lime (CaO), (001) surface plane, 9.7 Å film by DFT-LDA -> surface energy 0.89 J/m2; vs expt.: CaO (Fm-3m): mean surface energy 1.31 J/m² (heat of solution)
ZrN [P63/mmc], (10-10) surface plane, 11.1 Å film by revPBE (remark: doubtful: it includes the strain energy of another functional's geometry) -> surface energy 1.87 J/m2
ZnHgMgTe3 [P3m1], (11-20) surface plane, 9.0 Å film by GGA-PBEsol -> ionization energy 5.29 eV
pyrite-type OsSe2 by GGA-PBE (remark: doubtful) -> density of states within about 0.4 eV of the Fermi level 0.080 states/eV per atom
NaBiO2 [C2/c], (001) surface, 9.6 Å film by GGA-PBE -> electron affinity 2.61 eV
YN [F-43m], neutral N vacancy, 32-atom cell by GGA-PBE -> net spin moment of the cell 0.999 μB, largest spin moment on one atom 0.063 μB
HfMoN2 [P-6m2], (11-20) surface, 3.6 Å film by r2SCAN meta-GGA -> mean distance to the nearest neighbour 2.030 Å, distance between the film's outermost nuclei 2.433 Å, shortest distance between two atoms 2.004 Å
Ti2ZrSi3O12 [P1] by r2SCAN meta-GGA (remark: doubtful: it includes the strain energy of another functional's geometry) -> energy of mixing from TiSiO4 and ZrSiO4 in the P2 structure -2.851 meV/atom
Co7Cu3 [Amm2], Ni substituting for Co (site 6 of 7), 7.14% Ni by GGA-PBEsol -> density of states within about 0.4 eV of the Fermi level 0.919 states/eV per atom, spin polarisation near the Fermi level -58.33 %, net spin moment of the cell 21.18 μB, largest spin moment on one atom 1.656 μB
MoWSSe3 [Pmn21], 2D sheet, 1 layer by DFT-LDA (remark: doubtful) -> electron affinity 3.91 eV
InScSi2O7 [C2], indium-site cadmium (Cd_{In}), 1 in 4 by r2SCAN meta-GGA -> calculated widest gap near the Fermi level 4.189 eV, calculated gap between filled and empty levels 0.056 eV
Fe2PtPd [Pmmm], (110) surface, 4.3 Å film by GGA-PBEsol -> work function 4.99 eV
Tl3AsSe2S [Cm], (010) surface plane, 14.4 Å film by WC -> electron affinity 3.48 eV
cuprite Cu2O, (111) surface plane, 4.9 Å film by GGA-PBEsol -> ionization energy 5.25 eV; vs expt.: ionisation energy 5.54 eV (cuprite, simple cubic, (111) face, 300 K, photoemission with 6 eV laser light)
CoRh [R-3m], (10-10) surface plane, 5.3 Å film by GGA-PBEsol -> density of states within about 0.2 eV of the Fermi level 1.663 states/eV per atom, spin polarisation near the Fermi level -24.90 %, largest spin moment on one atom 1.919 μB
4H-PbI2, 2D sheet, 2 layers by GLLB-SC -> mean electron mass 0.29 m_e